First-principles data

Compound & Space group & Case & measured & Theory & Calculated band-gap energy [eV] \\
\hline
M-YTaO4 & C2/c & +3% uniaxial strain along [100] & unstrained YTaO4 (C2/c): band gap = 5.0 eV (transmittance) & HSE06 hybrid DFT & 5.9 \\
W$_{6}$RuCo & Pm-3 & - & - & HISS & 0.0 \\